{"formula": "GaSb", "sg": "Fm-3m", "xc": "PET-MAD-S 1.6 (machine-learned potential)", "remark": "without LO-TO splitting", "maximum zone-center phonon frequency (no LO-TO splitting) [cm⁻¹]": 105, "expt.": "GaSb (zinc blende, F-43m): highest zone-centre phonon = 225.6 cm⁻¹ (Raman scattering)"}
{"formula": "IrAg2In3", "sg": "P2/m, monoclinic", "xc": "GGA-PBEsol", "remark": "without LO-TO splitting", "maximum zone-center phonon frequency (no LO-TO splitting) [cm⁻¹]": 183}
{"formula": "NbCoSi", "sg": "F-43m, cubic", "case": "ε_[111] = +1.5%, uniaxial", "xc": "GGA-PBEsol", "remark": "without LO-TO splitting", "maximum zone-center phonon frequency (no LO-TO splitting) [cm⁻¹]": 339}
{"formula": "Na2PbCdCl6", "sg": "R3, rhombohedral", "xc": "SevenNet-l3i5 (machine-learned potential)", "remark": "without LO-TO splitting", "maximum zone-center phonon frequency (no LO-TO splitting) [cm⁻¹]": 225}
{"formula": "Co3Al2Ge2", "sg": "Immm, orthorhombic", "case": "ε_biax = +0.5% in the (100) plane", "xc": "r2SCAN meta-GGA", "remark": "without LO-TO splitting", "maximum zone-center phonon frequency (no LO-TO splitting) [cm⁻¹]": 382}
{"formula": "VRh", "sg": "Pmma", "case": "on the lattice of CrRh", "xc": "SevenNet-l3i5 (machine-learned potential)", "remark": "without LO-TO splitting", "maximum zone-center phonon frequency (no LO-TO splitting) [cm⁻¹]": 252}
{"formula": "BaMgZnGa2", "sg": "I-4m2", "case": "+2% uniaxial strain along [110], other dimensions held", "xc": "GGA-PBEsol", "remark": "without LO-TO splitting", "maximum zone-center phonon frequency (no LO-TO splitting) [cm⁻¹]": 229}
{"formula": "La2Ge2Se", "sg": "R-3m, rhombohedral", "case": "under +1.5% shear between [0001] and [11-20]", "xc": "r2SCAN meta-GGA", "remark": "without LO-TO splitting", "maximum zone-center phonon frequency (no LO-TO splitting) [cm⁻¹]": 170}